{"formula": "MgNbCu4", "sg": "F-43m", "xc": "HSE06", "calculated VBM–CBM gap [eV]": 0.00}
{"formula": "ZnSnBi2", "sg": "I-42d", "xc": "r²SCAN", "a-axis length [Å]": 6.505, "unit-cell edge length c [Å]": 13.12, "ρ [g cm⁻³]": 7.203, "avg. NN distance r_NN [Å]": 2.777, "minimum distance from Zn to its nearest neighbors [Å]": 2.726, "distance from Zn to its farthest first-shell neighbor [Å]": 2.726}
{"formula": "Al3P2As", "sg": "I-4m2", "xc": "SCAN", "remark": "doubtful: it includes the strain energy of another functional's geometry", "heat of formation [eV/atom]": -0.70}
{"formula": "SrIn2S2Se2", "sg": "Cccm", "xc": "PET-MAD-S 1.6+D3(BJ) (machine-learned potential)", "wavenumber of the lowest-lying optical phonon at the Brillouin zone centre (negative if imaginary) [cm^-1]": 49.33, "average lattice thermal conductivity at 300 K [W/mK]": 2.197, "orientation-averaged phonon thermal conductivity at 300 K for isotopically pure material [W/mK]": 2.213}
{"formula": "TaCu2Al", "sg": "Fm-3m", "xc": "r²SCAN", "electron-phonon resistivity at 300 K [micro-ohm cm]": 27.2}
{"formula": "Cu2ZnSnSe4 (CZTSe)", "sg": "I-42m", "case": "[110] axis strained uniaxially by -2.4%", "xc": "PBEsol", "strain averaged over the two transverse directions [%]": 0.775}
{"formula": "MgAg2GeSe4", "sg": "I-4", "case": "+1.6% uniaxial strain along [100]", "xc": "B1WC", "calculated VBM–CBM gap [eV]": 1.51}
{"formula": "EuY2O4I", "sg": "P4/mmm", "xc": "MACE-MPA-0 (machine-learned potential)", "elastic constant C11 [GPa]": 173.1, "elastic constant C12 [GPa]": 59.01, "elastic constant C13 [GPa]": 24.07, "elastic constant C33 [GPa]": 95.26, "elastic constant C44 [GPa]": -9.47}
{"formula": "Ag2VPO6", "sg": "C2/m", "case": "under biaxial strain of +1% in the (010) plane", "xc": "MACE-MPA-0 (machine-learned potential)", "strain energy [meV/atom]": 0.758, "avg. in-plane stress (+ = tension) [GPa]": 0.902}
{"formula": "Zn2Cd3S3Se2", "sg": "R3m", "xc": "r²SCAN", "remark": "doubtful", "average high-frequency dielectric constant": 6.001, "directionally averaged long-wavelength refractive index": 2.450}
{"formula": "AuSnAs", "sg": "P3m1", "xc": "PET-OMAD-S (machine-learned potential)", "heat of formation [eV/atom]": -0.03}
{"formula": "AlIr2Sn2", "sg": "P-3m1", "xc": "HSE06", "average volume per atom [Å³/atom]": 17.9}
{"formula": "Ba3SrMg2P4", "sg": "Cm", "xc": "LDA", "conduction-band effective mass [m0]": 0.39}
{"formula": "rhombohedral Bi", "sg": "R-3m", "case": "+1.5% uniaxial strain along [1-100]", "xc": "BEEF-vdW", "density of states N(E) averaged over approximately E_F ± 0.2 eV [states/eV per atom]": 0.111, "strain energy [meV/atom]": 0.999, "uniaxial stress σ (positive in tension) [GPa]": 0.577}
{"formula": "zircon-type hafnium silicate", "experimental value": "highest zone-centre phonon = 1018 cm⁻¹ (Raman spectroscopy)", "xc": "r²SCAN", "remark": "without LO-TO splitting", "top zone-centre optical mode [cm^-1]": 1032}
{"formula": "Pb4GeSn3", "sg": "Cmm2", "case": "+2.4% uniaxial strain along [001]", "xc": "r2SCAN+SOC", "average volume per atom [Å³/atom]": 37.2}